rev-vdW-DF2 gives In4Ga2Se5S [No. 156] (under uniaxial strain of -2.4% in the [1-100] direction) a hole mass (harmonic mean over directions) of 0.135 m_e, an energy relative to the unstrained cell of 3.178 meV/atom and a uniaxial stress, positive in tension of -1.490 GPa.
DFT-HSE06 predicts that the mercury tantalum oxide HgTa2O6 [No. 136] ((001) plane strained biaxially by +1.5%) has a theoretical band gap of 3.96 eV.
optB88-vdW predicts that Cu9In2Ge [P4/mmm] (-1% biaxial strain in the (110) plane) has a density of states within about 0.4 eV of the Fermi level of 0.302 states/eV per atom.
DFT-r2SCAN gives VMo3S7Se [No. 8] a density of states within about 0.4 eV of the Fermi level of 0.283 states/eV per atom.
DFT-HSE06 predicts that ordered Ge0.6Sn0.4Se0.2Te0.8 [No. 44] (+3% biaxial strain in (001), no Poisson relaxation) has a theoretical smallest direct gap of 0.445 eV, an energy relative to the unstrained cell of 16.48 meV/atom and a mean in-plane stress, positive in tension of 2.917 GPa.
DFT-r2SCAN predicts that C14H18Br2At2N2 [No. 2] (under uniaxial strain of +0.75% in the [100] direction) has a longest distance from N to its first shell of neighbours of 1.353 Å.
DFT-r2SCAN predicts that intermetallic MnRh2In [No. 123] ((001) plane strained biaxially by -1%) has a lowest optical phonon at the zone centre (negative if imaginary) of 140.3 cm⁻¹.
DFT-r2SCAN predicts that the sodium calcium tantalum nitride NaCa3Ta4N8 [No. 166] (under uniaxial strain of -0.75% in the [11-20] direction) has a lattice constant c of 16.77 Å, a density of 8.517 g/cm³, a mean distance to the nearest neighbour of 2.219 Å, a shortest distance from Na to its first shell of neighbours of 2.444 Å, a longest distance from Na to its first shell of neighbours of 2.451 Å and a mean transverse strain of 0.147 %.
DFT (LDA) gives the zirconium tin platinum selenide ZrSnPt3Se10 [No. 156] a density of states within about 0.4 eV of the Fermi level of 0.206 states/eV per atom.
vdW-DF2 gives the niobium telluride NbTe2 [No. 194] ((0001) plane strained biaxially by +1%) a theoretical band gap of 0.00 eV. In experiments on unstrained NbTe2 (C2/m), the band gap is 0 eV (a metal, no gap).
DFT-r2SCAN gives intermetallic RhCo [No. 221] a density of states within about 0.2 eV of the Fermi level of 0.655 states/eV per atom, a mean Fermi velocity of 5.326 10⁵ m/s, a spin polarisation near the Fermi level of -76.04 % and a largest spin moment on one atom of 2.248 μB.
DFT (LDA) predicts that MgCr5Te8 [F-43m] has a volume of 25.3 Å³ per atom.
AM05 predicts that Cu2BiSbS2F4 [No. 38] has a mean electron effective mass of 0.48 electron masses.
BEEF-vdW gives intermetallic V7Cu [No. 229] a density of states within about 0.2 eV of the Fermi level of 1.399 states/eV per atom, a shear modulus (Hill average) of 50.50 GPa, a Young's modulus (Hill average) of 138.5 GPa, an elastic constant C11 of 257.2 GPa, an elastic constant C12 of 139.9 GPa and an elastic constant C44 of 45.69 GPa.
DFT-PBEsol gives Cs2KHfOF5 [I4mm] (remark: without LO-TO splitting) a highest zone-center phonon frequency of 751 cm⁻¹.
r²SCAN-L predicts that LaScPd2InGa [Cm] (remark: doubtful: the average over energy may be far from the value at the Fermi level itself, and can even change the other way) has a density of states within about 0.4 eV of the Fermi level of 0.709 states/eV per atom.
DFT-HSE06 gives intermetallic Co4Pd3Ni2 [No. 12] a theoretical band gap of 0.00 eV.
AK13 predicts that In3Al2Ga2Sb2As5 [No. 8] has a theoretical band gap of 0.77 eV.
GAM predicts that W2C [Pnma] has a density of states within about 0.4 eV of the Fermi level of 0.466 states/eV per atom.
SCAN+rVV10 gives intermetallic Mn2Sn [No. 189] (in the Mn2Ge lattice) a density of states within about 0.2 eV of the Fermi level of 0.380 states/eV per atom, a spin polarisation near the Fermi level of -32.02 % and a largest spin moment on one atom of 3.085 μB.
DFT-r2SCAN gives intermetallic V4Mo3Rh [No. 123] a theoretical band gap of 0.00 eV.
DFT (LDA) predicts that chlorothiazide form I (C7H6ClN3O4S2) ((001) plane strained biaxially by +0.5%) has a theoretical smallest direct gap of 3.445 eV.
MACE-MPA-0 (machine-learned potential) predicts that the niobium gallium carbide Nb5Ga2C3 [No. 166] has an elastic constant C44 of 122.9 GPa, a Poisson's ratio (Hill average) of 0.286, a longitudinal speed of sound in a polycrystal of 6.652 km/s, a transverse speed of sound in a polycrystal of 3.642 km/s and an elastic Debye temperature of 500.8 K.
DFT-PBEsol predicts that Ti2MnIr2PdAl2 [No. 115] ((001) plane strained biaxially by +0.8%) has a volume of 13.8 Å³ per atom.